Calculated properties

formula  space group  system  method  calculated min. direct gap [eV]  lab value
RbBaP  P6_3/mmc  -  GGA-PBEsol  0.803  -
Cu2SiS3  Cmc21  +0.75% biaxial strain in the (010) plane  r2SCAN+D3(BJ)  1.709  unstrained Cu2SiS3 (Cc): band gap = 2.56 eV (powder)
WAlO4  C2/m  -  r²SCAN  1.448  -
MgAg2SnS4  I-42m  using the MgAg2SnSe4 cell parameters  HSEsol  1.410  -
CsCaP  P4/nmm  external pressure of 8 GPa  GGA-PBEsol  1.270  -
Ga2GeTe  I-42d  -  GGA-PBEsol  0.237  -
K2LiScI2Br4  I4/m  under biaxial strain of -0.75% in the (110) plane  rMS-RPBEl  3.301  -
InAl2P3  Imm2  external pressure of 2 GPa  HSE  2.312  -